Calculated properties

Q: What does GGA-PBEsol give for Al5In2P2Sb5 (Cm)?
A: The theoretical smallest direct gap is 0.406 eV.

Task: estimate the HSE06@PBE result for ordered In0.5Al0.5N (Cm) (uniaxial strain ε = +3.6% along [010]).
Answer: theoretical smallest direct gap 2.176 eV
As measured, In0.5Al0.5N (alloy, wurtzite, P63mc) has an optical gap of 2.56 eV (film, sputtered on sapphire, degenerate n-type 10^20-10^21 cm-3, Burstein-Moss shifted).

Task: estimate the GGA-PBE result for Li2SrNb2O7 (I4/mmm) (+1% biaxial strain in the (001) plane).
Answer: energy relative to the unstrained cell 2.312 meV/atom and mean in-plane stress, positive in tension 2.997 GPa

Task: estimate the GGA-PBE result for C6Fe2La3Ru6 (Fmmm).
Answer: volume 12.8 Å³/atom

Task: estimate the GGA-PBEsol result for cubic perovskite BaO3Ti.
Answer: energy of formation -3.22 eV/atom
Experimentally, BaO3Ti (P4mm) has a formation enthalpy of -1659.8 kJ/mol (298 K).

Q: What does PET-OMat-S+D3(BJ) (machine-learned potential) give for B2Fe (Pnma) (biaxially strained by +2% in the (010) plane, cell otherwise fixed) (remark: without LO-TO splitting)?
A: The top optical phonon is 935 cm-1.

Q: What does GGA-PBE give for PdPtSi2 (Pmn21) (uniaxial strain ε = +2% along [010])?
A: The lattice constant a is 3.528 Å, the lattice constant b is 5.746 Å, the lattice constant c is 6.047 Å, the density is 9.691 g/cm³, the mean distance to the nearest neighbour is 2.453 Å and the shortest distance from Si to its first shell of neighbours is 2.447 Å.

Task: estimate the r²SCAN result for RuFe2Pd (P4/mmm) (at 4 GPa) (remark: doubtful).
Answer: volume 13.4 Å³/atom

Q: What does DFT-LDA give for ordered In0.5Ga0.5Se0.75Te0.25 (P3m1) (remark: doubtful: it includes the strain energy of another functional's geometry)?
A: The energy of formation is -0.43 eV/atom.

Q: What does PET-OMAD-S (machine-learned potential) give for 2H-CuO2Y (at a pressure of 9 GPa)?
A: The volume is 14.1 Å³/atom.

Task: estimate the GGA-PBE result for AsMn2O6Sb (R3m) (biaxially strained by +3% in the (0001) plane, cell otherwise fixed).
Answer: density of states within about 0.2 eV of the Fermi level 0.164 states/eV per atom, spin polarisation near the Fermi level 100 %, largest spin moment on one atom 3.779 μB and mean in-plane stress, positive in tension 7.056 GPa

Q: What does MACE-MPA-0 (machine-learned potential) give for Au5Cu3Sn8 (C2/m) (-0.75% (001) biaxial strain)?
A: The volume is 22.0 Å³/atom.

Q: What does GGA-PBEsol give for CHfSiSn (P3m1)?
A: The volume is 18.4 Å³/atom.

Task: estimate the SevenNet-0 (machine-learned potential) result for MnFeNi6 (P4/mmm).
Answer: lowest optical phonon at the zone centre (negative if imaginary) 120.9 cm⁻¹

Task: estimate the GGA-PBE result for Cu2NiPt (C2/m) (+1.5% (010) biaxial strain).
Answer: lattice constant a 8.801 Å, lattice constant b 2.645 Å, lattice constant c 4.532 Å, density 12.23 g/cm³, mean distance to the nearest neighbour 2.585 Å and shortest distance from Ni to its first shell of neighbours 2.589 Å

Q: What does PET-OMAD-S (machine-learned potential) give for Se8Sn3Zr (R-3m) (at the lattice parameters of ZrSn3S8)?
A: The shear modulus (Hill average) is 26.72 GPa, the Young's modulus (Hill average) is 69.17 GPa, the elastic constant C11 is 102.4 GPa, the elastic constant C12 is 41.08 GPa, the elastic constant C13 is 32.71 GPa and the elastic constant C33 is 89.07 GPa.

Task: estimate the rVV10 result for S2Se6Ta3W (P3m1) (remark: doubtful).
Answer: density of states within about 0.4 eV of the Fermi level 0.509 states/eV per atom

Q: What does WC give for an ultrathin sheet of ordered Sb2Se1.5Te1.5?
A: The theoretical smallest direct gap is 0.843 eV.

Task: estimate the PET-OMAD-S (machine-learned potential) result for AlBIn4N6 (P3m1).
Answer: energy of formation -0.14 eV/atom

Q: What does GGA-PBE give for Se6Te2VW3 (Pm) (remark: doubtful: it includes the strain energy of another functional's geometry)?
A: The energy of formation is -0.41 eV/atom.

Task: estimate the GGA-PBEsol result for double perovskite Ba2BiO6Y (Fm-3m) (at a pressure of 2.5 GPa).
Answer: volume 15.4 Å³/atom
In experiments on Ba2BiO6Y (Fm-3m) at ambient pressure, the volume is 15.73 Å³/atom (diffraction).

Task: estimate the PBE0@PBE result for SeSr (Fm-3m) (at the lattice parameters of SrS).
Answer: theoretical smallest direct gap 4.259 eV
Experimentally, unstrained SeSr (NaCl type, Fm-3m) has a smallest direct gap of 4.47 eV (single crystal, 2 K, direct gap at X point).

Task: estimate the MACE-MPA-0 (machine-learned potential) result for Au2CuInSn4 (P2/m).
Answer: volume 24.4 Å³/atom

Task: estimate the GGA-PBEsol result for AlAsO4 (I-4).
Answer: shear modulus (Hill average) 17.49 GPa, Young's modulus (Hill average) 41.32 GPa, elastic constant C11 55.02 GPa, elastic constant C12 -11.49 GPa and elastic constant C13 16.68 GPa